Calculated properties

Formula; Space group; Case; observed; Functional; Remark; Result
Ga2GeO5; P-1; -; -; r2SCAN; -; lattice thermal conductivity in its best direction at 300 K by the Boltzmann equation in r2SCAN 11.44 W/(m K)
ZrSiO4; I41/amd; -; formation enthalpy -3.515 eV/atom (tetragonal, 298 K); r2SCANh; -; formation energy -3.46 eV/atom
Th4Ni2C5; Pmmm; (112) surface, no spin; -; r2SCAN; -; surface energy 1.25 J/m2
YInS3; Cmc21; -; -; HSE06+D3; -; volume 24.8 Å³/atom
AgAl3As2Se2; P-4m2; -; -; DD-RSH-CAM with spin-orbit coupling; -; computed excess of the least direct gap over the band gap by DD-RSH-CAM 0.00 eV
RhZn6(010) surface; Cmmm; -; -; r2SCAN+rVV10; -; surface energy 1.24 J/m2
Cu2GeTe2S; Cc; -; -; r2SCAN+rVV10; -; formation energy -0.15 eV/atom
cubic BaFeO3; Pm-3m; -; -; r2SCAN+DMFT at 600 K, paramagnetic, with an assumed rate for phonons; -; "resistivity at 600 K by DMFT 475 μΩ cm; Seebeck coefficient at 600 K by DMFT -4.4 μV/K"
MnPt3; I4/mmm; -; -; r2SCAN, from the optical spectrum; -; plasma energy of the free electrons 4.13 eV
Cd4OSe3; P-43m; -; -; HSE06; -; lattice thermal conductivity in its best direction at 300 K by the Boltzmann equation in HSE06 3.33 W/(m K)
SmNi2Ge2; I4/mmm; -; -; r2SCAN; -; "density 8.41 g/cm³; energy above competing phases -46 meV/atom; states at Fermi level 0.63 per eV per atom"
Sc2MoO6; P42/mnm; -; -; r2SCAN; -; lattice thermal conductivity in r2SCAN at 300 K in the best direction 7.22 W/(m K)
perovskite NdGaO3; -; -; band gap 3.8 eV (single crystal); HSE06; 4f levels left out; computed band gap 5.60 eV
Mg2SnSiAs4; I-4; temperature: 300; -; Boltzmann equation in PET-MAD, on a structure that the potential relaxed and DFT didn't; -; "mean lattice thermal conductivity at 300 K by the Boltzmann equation in a learned potential 15.49 W/(m K); lattice thermal conductivity in its best direction at 300 K by the Boltzmann equation in a learned potential 15.72 W/(m K); lattice thermal conductivity in its worst direction at 300 K by the Boltzmann equation in a learned potential 15.38 W/(m K); ratio of the best direction's lattice thermal conductivity to the worst's at 300 K by the Boltzmann equation in a learned potential 1.02; mean lattice thermal conductivity with one isotope of each element at 300 K by the Boltzmann equation in a learned potential 15.90 W/(m K); mean width of the phonons, as a share of their frequency, at 300 K by the Boltzmann equation in a learned potential 0.60 %"
Sc2GeS4; Pnma; (100) surface; -; r2SCAN; -; ionization energy 5.59 eV
Mg2AsN3(010) surface; Cmc21; -; -; r2SCAN+rVV10; -; surface energy 1.68 J/m2
CsLiBrCl; Cmcm; -; -; r2SCAN+rVV10; -; "shear modulus 9 GPa; Young's modulus 23 GPa"
CsNaGa2H8; R-3; -; -; r2SCAN; -; net magnetic moment 0.00 μB/atom
LiSn3AsTe5; R3m; -; -; HSE06; -; "density 6.02 g/cm³; energy above competing phases 49 meV/atom"
Ni4Pt7; P-1; -; -; r2SCAN; -; volume 13.9 Å³/atom
Mg2Ga2SeS4; P-3m1; -; -; TASK; -; computed band gap 1.49 eV
chalcopyrite ZnSiAs2; -; -; -; HSE06 with spin-orbit coupling; -; "excess of the least direct gap over the band gap by HSE06 with spin-orbit coupling 0.00 eV; narrowing of HSE06's band gap by spin-orbit coupling 0.07 eV"
BaZn2As2; Pnma; -; volume 23.19 Å³/atom (diffraction); HSE06+D3; -; volume 22.1 Å³/atom
Gd2RhAl6Si4; R-3m; -; -; r2SCAN; -; bulk modulus 90 GPa